| Formula | Symmetry | Theory | Remark | Formation energy [eV per atom] | experiment |
|---|---|---|---|---|---|
| Rb2In2(Te4O10)(TeO3)2 | P-1 | rVV10 | - | -1.4 | - |
| IrSe2 | Pnma | PBE0 | - | -0.5 | - |
| ThSi | Pnma | PBEsol | - | -0.7 | formation enthalpy -30.6 kcal/mol, or -0.663 eV/atom (298 K) |
| α-CdSO4 | Pmn21 | r2SCANh | - | -1.6 | formation enthalpy -933.2 kJ/mol, or -1.612 eV/atom (powder, standard thermochemical table) |
| Sb5O7I | P21/c | r2SCANh | - | -1.3 | - |
| Li2In2GeSe6 | Cc | LDA | - | -0.7 | - |
| tetragonal TlInTe2 | - | MS2 | - | -0.3 | - |
| KYbW2O8 | C2/c | r2SCAN, corrected for spin-orbit coupling | - | -2.7 | - |
| CuV2S4 | Fd-3m | LAK | - | -1.0 | - |
| YTe3 | Cmcm | BEEF-vdW | - | -0.9 | - |
| α-GdC2 | - | vdW-DF3-opt2 | - | -0.3 | formation enthalpy -25 kcal/mol (298 K) |
| Y2C electride | R-3m | rVV10 | - | -0.3 | - |
| marcasite-type OsP2 | Pnnm | PBE0 | - | -0.7 | formation enthalpy -33 kcal/mol (298 K) |
| α-La2S3 | - | PBEsol | - | -2.2 | formation enthalpy -1287 kJ/mol (orthorhombic) |
| wurtzite BeO | P63mc | SCAN | - | -3.0 | formation enthalpy -599 kJ/mol (298 K) |
| Tl6SeI4 | P4/mnc | HSEsol | - | -0.6 | formation enthalpy -609.7 kJ/mol (298 K, EMF) |
| TiP-type MoC | - | HSEsol | - | 0.1 | MoC (simple hexagonal, P-6m2): formation enthalpy -8.4 kJ/mol (298 K) |
| InAs | - | revTPSS | - | -0.2 | formation enthalpy -60 kJ/mol (298 K, thermochemical tables) |
| zinc-blende ZnS | F-43m | RPBE | - | -0.8 | formation enthalpy -205.98 kJ/mol (298 K, more stable of two crystalline forms) |
| monoclinic TlGaSe2 | C2/c | PBE | it relaxed far from the starting structure | -0.6 | - |
| β-HfB2O5 | - | LDA | - | -3.2 | - |
| In6S7 | P21/m | optB86b-vdW | - | -0.6 | - |
| CeCo3B2 | P6/mmm | optB86b-vdW | - | -0.5 | - |
| hexagonal Pd2Ge | - | PET-OMATPES (a learned potential that was trained on r2SCAN), at its own relaxed structure and not DFT's | - | -0.5 | - |
| fct FePt | - | revPBE+D3 | - | -0.2 | formation enthalpy -45.9 kJ/mol (give or take 0.02) |
| NbI5 | P-1 | vdW-DF-cx | - | -0.4 | NbI5 (phase not stated): formation enthalpy -0.468 eV/atom (298 K) |
| delafossite CuCrO2 | - | PBE | - | -1.4 | formation enthalpy -670.8 kJ/mol (delafossite 3R, powder, 298 K, third-law analysis of literature emf data with measured heat capacity) |
| Cs3Sb2Br9 | P-3m1 | LAK | - | -1.3 | - |
| YNiAl2 | Cmcm | LAK | - | -0.6 | - |
| Rb4Ge(P2Se6)2 | Pca21 | HSE06+D3 | - | -0.6 | - |
| perovskite YTiO3 | Pnma | RPBE | - | -3.0 | - |
| rock-salt DyAs | - | vdW-DF3-opt2 | - | -1.6 | formation enthalpy -78.1 kcal/mol (NaCl structure) |